L12-ordered Au3Cu, under biaxial strain of +2% in the (110) plane
functional: PET-MAD-S 1.6 (machine-learned potential)
lowest zone-center optical phonon frequency (negative if imaginary): 72.18 cm⁻¹

tetragonal AuCuHgGeS4 [I-4]
functional: DFT (r2SCAN)
lowest zone-center optical phonon frequency (negative if imaginary): -29.95 cm⁻¹

In3Ga2Al2Sb7 [R3m]
functional: hybrid DFT (HSE06)
calculated energy gap: 0.4 eV

orthorhombic HfGeO4 [Pmn21]
functional: PET-OMat-S (machine-learned potential)
B0: 207 GPa
lab value: HfGeO4 (I41/a): bulk modulus 242 GPa (high-pressure angle-dispersive powder X-ray diffraction)